Simulation summary

crystal & space group & system & method & remark & result & expt. \\
\hline
Li2AgHF2 & #164 & under biaxial strain of -0.75% in the (0001) plane & DFT (PBEsol) & - & lattice parameter a 2.888 Å; c lattice constant 8.191 Å; volumetric mass density 4.513 g/cm³; ⟨d_NN⟩ 2.076 Å; smallest first-neighbour distance of hydrogen 2.049 Å; maximum distance from H to its first-shell neighbors 2.049 Å & - \\
WMo3S8 & #44 & under biaxial strain of +3% in the (010) plane & PET-OMat-S+D3(BJ) (machine-learned potential) & - & E_strain 25.45 meV atom⁻¹; average in-plane normal stress (+ tensile, − compressive) 7.427 GPa & - \\
Ti2Co3Al3 & #115 & under biaxial strain of +0.75% in the (001) plane & DFT (PBE) & - & computed band-gap energy 0.00 eV & - \\
Au2MnSnS4 & #121 & - & SCAN & - & computed band-gap energy 0.00 eV & - \\
CdHgBr4 & #115 & under biaxial strain of +1.5% in the (001) plane & PBE+D3(BJ) & - & mean atomic volume 33.2 Å3/atom & - \\
alpha-GeSe & #62 & uniaxially strained by -3% along [001] & DFT-LDA & doubtful: the gap is so narrow that the bands may be crossed or inverted & computed band-gap energy 0.09 eV & unstrained GeSe (Pnma): band gap 1.0 eV (single crystal, optical absorption) \\
Ag2AuSn & Pmm2 & - & DFT (PBE) & - & average DOS within approximately ±0.2 eV of the Fermi level 0.274 states/eV per atom & - \\
AuCuSn2 & P-3m1 & -0.75% uniaxial strain along [1-100] & DFT (PBE) & - & mean atomic volume 21.4 Å3/atom & - \\
wurtzite CdSe & P63mc & - & HSE06+D3(BJ) & doubtful: differences from other cells or methods may come from unequal k-meshes, smearings or other settings & computed E_g^dir 1.626 eV & band gap 1.7 eV (bulk) \\
Rb2Cu2Cl3Br3 & Cm & +2% uniaxial strain along [100] & DFT-LDA & - & average DOS within approximately ±0.2 eV of the Fermi level 0.675 states/eV per atom & - \\
PtS2 & - & two-dimensional (2D) nanosheet & DFT (PBE) & - & ionization potential (IP) 6.35 eV & - \\
AgBiF4 & #65 & - & DFT (PBEsol) & - & volumetric mass density 6.067 g/cm³; ⟨d_NN⟩ 2.281 Å; lattice parameter a 7.446 Å; lattice parameter b 7.765 Å; c lattice constant 3.719 Å; Bi-site bond length averaged over the 6 nearest neighbours 2.287 Å & - \\